Benchmark for C30H40S2 (P-1)

### Volume
| source | value | notes |
|---|---|---|
| r2SCAN+rVV10 | 8.41 Å³/atom | calculated |
| expt. | 9.24 Å³/atom | 293 K, diffraction |